compound & space group & case & method & remark & volume [Å³/atom] & lab value \\
\hline
Al4N2PSb & Pm & +1% uniaxial strain along [001] & BLYP & - & 17.2 & - \\
kesterite-type Cu$_2$ZnSnS$_4$ & - & uniaxially strained by +2% along [001] & r²SCAN+SOC & - & 19.9 & unstrained Cu2ZnSnS4 (I-4): volume 20.02 Å³/atom (293 K, diffraction) \\
Sr$_8$RuIr$_3$ & Pm$\bar{3}$m, No. 221 & - & PET-OMat-S (machine-learned potential) & - & 32.1 & - \\
ordered Sn$_{0.125}$Si$_{0.875}$ & P$\bar{4}$3m, No. 215 & - & DFT-r2SCAN & - & 21.7 & - \\
CuGe$_2$Te$_3$ & Imm2, No. 44 & - & PET-OMat-S (machine-learned potential) & - & 25.7 & - \\
ordered HgSe$_{0.75}$Te$_{0.25}$ & R3m, No. 160 & - & optB88-vdW & - & 32.1 & - \\
Cs$_2$HgClBr$_3$ & Immm, No. 71 & under biaxial strain of -1% in the (100) plane & DFT-PBEsol & - & 36.8 & - \\
RaSr$_2$Se$_3$ & P$\bar{3}$m1, No. 164 & under biaxial strain of +1% in the (11$\bar{2}$0) plane & DFT-r2SCAN & - & 34.2 & - \\
PdPt$_5$Ag$_2$ & Immm, No. 71 & - & EAM (force field) & - & 15.0 & - \\
MnNi$_2$ & C2/m, No. 12 & - & r²SCAN+rVV10 & not the ground state & 11.4 & - \\
Y$_2$MoNbSi$_2$ & P$\bar{4}$m2, No. 115 & - & OFR2 & doubtful & 19.8 & - \\
KScSeTe & R3m, No. 160 & - & optB88-vdW & - & 29.1 & - \\